We ran r²SCAN+U on Cs2MnO4 (Cmc21) and found that its volume is 21.4 Å³ per atom. Measurements on Cs2MnO4 (Pnma) find a volume of 20.99 Å³/atom (diffraction).